{"formula": "α-dimagnesium tricarbide", "case": "[001]–[010] shear strain: +6.75%", "xc": "HISS", "calculated Eg^dir [eV]": 3.884}
{"formula": "tetragonal Si3GeSn2", "sg": "No. 119", "case": "biaxially strained by +1% in the (001) plane", "xc": "DFT-LDA", "remark": "doubtful: the gap is so narrow that the bands may be crossed or inverted", "calculated Eg^dir [eV]": 0.102}
{"formula": "Zn5S2Se3", "sg": "I-4m2", "experiment": "ZnS0.4Se0.6 (alloy, F-43m): band gap 2.83 eV (film, optical transmittance)", "xc": "optB88-vdW+U", "calculated Eg^dir [eV]": 1.842}
{"formula": "orthorhombic Al6P5As", "sg": "No. 21", "case": "+1.6% [010] uniaxial strain", "xc": "DD-r2SCANH", "calculated Eg^dir [eV]": 2.357}
{"formula": "monoclinic CsKLi2ZrSe4", "sg": "No. 3", "xc": "HSE06 hybrid DFT", "calculated Eg^dir [eV]": 3.408}
{"formula": "CdGa2O4", "sg": "P-42m", "case": "+2.4% biaxial strain in the (001) plane", "experiment": "unstrained CdGa2O4 (Fd-3m): band gap 3.5 eV (powder, diffuse reflectance)", "xc": "PBEsol+D3", "calculated Eg^dir [eV]": 1.310}
{"formula": "monoclinic Sc2InAlN4", "sg": "No. 10", "case": "+3.6% strain along [100], no Poisson relaxation", "xc": "GW (G₀W₀@r2SCAN)", "calculated Eg^dir [eV]": 2.720}
{"formula": "hexagonal lead monotelluride (PbTe)", "sg": "No. 194", "case": "biaxially strained by -2.4% in the (11-20) plane", "experiment": "unstrained PbTe (rocksalt, Fm-3m): smallest direct gap 0.32 eV (300 K)", "xc": "LC-ωPBE+SOC", "calculated Eg^dir [eV]": 2.968, "E(ε) − E(0) [meV atom⁻¹]": 8.825, "average of the two in-plane principal stresses (tension taken as positive) [GPa]": -1.696}